DFT results

rev-vdW-DF2 run on In2AlP2As in Imm2 finished: calculated energy gap = 0.77 eV
DFT (PBE) run on macedonite (lead titanate) (remark: doubtful: it relaxed to a cell whose proportions differ from the given one's by over 8%) finished: cell volume per atom = 13.9 Å³/atom; vs experiment: volume 12.62 Å³/atom (298 K, diffraction)
PET-MAD-S 1.6 (machine-learned potential) run on (10-10)-oriented Ti2Ga surface in P63/mmc, No. 194, thickness t = 15.5 Å finished: surface formation energy = 2.27 J m⁻²
DFT (PBEsol) run on (001)-oriented HfWO4 surface in P21, No. 4, thickness t = 10.3 Å finished: ⟨dNN⟩ = 2.005 Å, height difference between the highest and lowest nuclei in the film = 9.363 Å, shortest interatomic distance d_min = 1.913 Å
HSE06@PBE run on (010)-oriented MgZn3O4 surface in Cm, No. 8, thickness t = 8.1 Å finished: ionization potential (IP) = 7.33 eV
DFT (PBEsol) run on SiC3 in P-4m2, No. 115 finished: bulk modulus B0 = 289 GPa
DFT (PBEsol) run on (11-20)-oriented GeSiCSn surface in R3m, No. 160, thickness t = 5.7 Å (remark: doubtful: it includes the strain energy of another functional's geometry) finished: surface formation energy = 1.22 J m⁻²
SevenNet-l3i5 (machine-learned potential) run on w-BN in P63mc, (11-20) surface, 6.4 Å film finished: surface formation energy = 2.02 J m⁻²
PBE+D3(BJ) run on MoVS2Se2 in P-6m2, No. 187, Vac(V)^{0} defect, supercell size: 24 atoms finished: average nearest-neighbor outward relaxation at the defect site = 0.087 Å, maximum host-atom displacement = 0.102 Å
DFT (PBE) run on FeNi in R-3m, No. 166 finished: cell volume per atom = 11.3 Å³/atom; vs experiment: FeNi (P4/mmm): volume 11.49 Å³/atom (diffraction)
Stillinger-Weber (force field) run on Cd3ZnSe2Te2 in P3m1 finished: cell volume per atom = 29.2 Å³/atom
DFT (PBEsol) run on PZT 50/50 in Pmm2, No. 25, Bi(Pb) defect, with 12.5% bismuth (remark: doubtful: the moment doesn't fit the electron count, so bands are partly filled on this k-mesh) finished: total magnetic moment per cell = 0.700 Bohr magnetons, maximum spin magnetic moment on a single atom = 0.177 Bohr magnetons
r2SCAN meta-GGA run on AlB2P3 in I-4m2 finished: cell volume per atom = 14.3 Å³/atom
DFT (PBE) run on WMoTe4 in P-6m2, Bi substituting for Te (next to 3 W), 1 in 16 (remark: doubtful: it includes the strain energy of another functional's geometry) finished: substitution energy E_sub = 1.65 eV
DFT (PBE) run on SnScSbTe4, neutral Sn-on-Sb antisite in a sheet, 28-atom cell (remark: doubtful) finished: electron work function = 4.40 eV
DFT (PBEsol) run on B2 FeRh in Pm-3m, (110) surface, 6.3 Å film finished: surface formation energy = 2.27 J m⁻²
r2SCAN meta-GGA run on Sn4S5TeSe2 in Cm, No. 8 finished: avg. distance from Se to its 3 NNs = 2.722 Å, avg. distance from Te to its 3 NNs = 2.885 Å
DFT-LDA run on ScNbSi4 in Amm2, No. 38 (remark: doubtful) finished: mean density of states in a window of roughly ±0.2 eV centred on EF = 0.211 states/eV per atom
DFT (PBE) run on AlB2-type TaB2 in P6/mmm, neutral H interstitial, under +0.75% of biaxial strain in the (0001) plane, 24-atom cell finished: maximum host-atom displacement = 0.069 Å
DFT (PBE) run on PtSb, (10-10) film, about 11 Å thick, with Pb for the outermost Sb finished: mean density of states in a window of roughly ±0.2 eV centred on EF = 0.472 states/eV per atom
DFT (PBEsol) run on Pt2Pd2Se4TeS3, isolated sheet finished: calculated energy gap = 1.34 eV
HSE06 hybrid DFT run on alpha-cristobalite SiO2 in P41212, (001) surface, 5.3 Å film finished: calculated energy gap = 4.98 eV; vs experiment: bulk SiO2 (amorphous, fused silica): band gap 9.0 eV (298 K)
DFT (PBE) run on TiNbSi4 in Amm2, neutral Si vacancy (site 2 of 4), 30-atom cell, from the pure elements (remark: doubtful: it includes the strain energy of another functional's geometry) finished: ΔEf = -0.26 eV
DFT-LDA run on MgAg in R-3m, No. 166, V(Mg)^{0} defect, supercell size: 32 atoms finished: mean density of states in a window of roughly ±0.4 eV centred on EF = 0.321 states/eV per atom
DFT (PBE) run on FeCo2Zn in P4/mmm, No. 123 finished: formation enthalpy = -0.04 eV/atom
PET-OMat-S (machine-learned potential) run on Ga2Al2AsSb3 in Cm finished: formation enthalpy = -0.20 eV/atom
r2SCAN meta-GGA run on Zr2MoWO10 in Cm, No. 8, N(O) defect (site 7 of 8), with 10% nitrogen finished: total magnetic moment per cell = 1 Bohr magnetons, maximum spin magnetic moment on a single atom = 0.490 Bohr magnetons
r2SCAN meta-GGA run on (111)-oriented fcc silver surface, thickness t = 9.6 Å finished: electron work function = 4.44 eV; vs experiment: work function 4.6 eV (single crystal, (111) face, UPS secondary electron cutoff)
DFT (PBEsol) run on CsCl-type YZn finished: mean density of states in a window of roughly ±0.4 eV centred on EF = 0.915 states/eV per atom
PET-MAD-S 1.6 (machine-learned potential) run on TiRu2 in I41/amd, No. 141 finished: bulk modulus B0 = 208 GPa
SevenNet-l3i5 (machine-learned potential) run on Ge3Si3C2 in P3m1, No. 156, Al(Ge) defect (next to 1 Ge and 3 Si), sublattice concentration 1/12 finished: substitution energy E_sub = 0.19 eV
DFT (PBEsol) run on strontiofluorite (strontium fluoride), (110)-oriented surface, thickness t = 8.2 Å finished: surface formation energy = 0.57 J m⁻²; vs experiment: SrF2 (fluorite, Fm-3m): surface energy 0.42 J/m² (controlled cleavage)